N$_{10}$Sc$_5$Zr$_4$ in C2/m by DFT-r2SCAN => formation energy -2.00 eV per atom
Er2RuIr in P4/mmm, (212) surface by DFT-r2SCAN => surface energy 1.94 J/m²
junction between Ge and Si$_{0.65625}$Ge$_{0.34375}$, pseudomorphic on Si$_{0.75}$Ge$_{0.25}$(001) by HSE06 with spin–orbit coupling => electron barrier from the first layer into the second -0.275 eV, hole barrier from the first layer into the second 0.687 eV, calculated first layer's gap 0.583 eV, calculated second layer's gap 0.996 eV
Ca on SiGe(110) by DFT-r2SCAN => interface energy -1.42 J/m²
trigonal Ag$_2$F(10$\bar{1}$0) on top of zircon-type ZrSiO$_4$(110) by r²SCAN+rVV10 with HSE06 band edges (remark: this method failed a lab check: a barrier's change between two metals on one substrate) => electron barrier 3.10 eV, hole barrier 3.39 eV
HfSi in Cmcm, partner: Al(001) by DFT-r2SCAN => work of adhesion to Al(001) by r2SCAN 2.00 J/m², wetting ratio with Al(001) by r2SCAN 0.93, energy of the interface with Al(001) by r2SCAN 0.89 J/m²
Al$_2$OTi$_4$ in P$\bar{3}$m1 by DFT-r2SCAN => bulk modulus 139 GPa
P6/mmm BaAg5(11-21) on P63mc AlN(11-20) by r²SCAN+rVV10 => shortest distance across 2.28 Å, interface dipole -0.530 eV
junction between β-Ga$_2$O$_3$ and β-Al$_{1.5}$In$_{0.5}$O$_3$, pseudomorphic on β-Al$_{0.5}$In$_{0.5}$GaO$_3$(010) by a dielectric-dependent hybrid with spin–orbit coupling => electron barrier from the first layer into the second 0.867 eV, calculated first layer's gap 4.80 eV, calculated second layer's gap 5.94 eV
film of cubic NaCl(100) on orthorhombic AlO$_2$H(100) by r²SCAN+rVV10 => work of separation 0.293 J/m², shortest distance across 2.10 Å, interface dipole 0.00411 eV
film of cubic LaS(100) on cubic ZrC(100) by r²SCAN+rVV10 => work of separation 1.33 J/m², shortest distance across 2.66 Å, contact potential -2.14 eV
hexagonal PbI$_2$(0001) [4H polytype]/trigonal Pd$_3$P$_2$S$_8$(0001) heterostructure by r²SCAN+rVV10 with HSE06 band edges => valence offset (film less substrate) 0.568 eV, conduction offset (film less substrate) 0.243 eV
LiN$_2$Pa in I4$_1$/amd by DFT-r2SCAN => formation energy -1.61 eV per atom
film of cubic ScS(100) on cubic ThN(100) by r²SCAN+rVV10 => work of separation 2.32 J/m², shortest distance across 2.20 Å, contact potential 0.254 eV
N$_3$NaSi$_2$ in P6$_1$ by DFT-HSE06 => calculated band gap 4.84 eV
cubic NaBr(100)/tetragonal PrOI(001) heterostructure by r²SCAN+rVV10 with HSE06 band edges (remark: 4f levels left out) => valence offset (film less substrate) -0.0369 eV, conduction offset (film less substrate) 0.980 eV
Lu$_5$Si$_3$/SiGe(100) Schottky contact by DFT-r2SCAN => interface energy 0.616 J/m²
B$_2$Mo$_2$Ni in Immm by DFT-r2SCAN => net magnetic moment 0.00 μB per atom
O$_2$Si in I$\bar{4}$2d by DFT-r2SCAN => volume 14.9 Å³ per atom [lab value: O2Si (P3121): volume = 12.58 Å³/atom (diffraction)]
Fm-3m CoSi2(110) on P42/nmc ZrO2(100), fit 2 by r²SCAN+rVV10 with HSE06 band edges (remark: this method failed a lab check: a barrier's change between two metals on one substrate) => electron barrier 1.63 eV, hole barrier 4.06 eV
cubic LaZn(100) on top of orthorhombic SrSnO$_3$(010) by r²SCAN+rVV10 with HSE06 band edges (remark: this method failed a lab check: a barrier's change between two metals on one substrate) => electron barrier -0.0833 eV, hole barrier 3.66 eV
cubic SrO(100)/orthorhombic antiperovskite Ba$_3$GeO(010) heterostructure by r²SCAN+rVV10 with HSE06 band edges => valence offset (film less substrate) -3.71 eV, conduction offset (film less substrate) 0.487 eV
NaLaO2 in I41/amd by DFT-HSE06 => calculated band gap 4.63 eV
film of hexagonal WSe$_2$(0001) on tetragonal CaO$_2$(001) by r²SCAN+rVV10 => work of separation 0.370 J/m², shortest distance across 2.92 Å, interface dipole 0.186 eV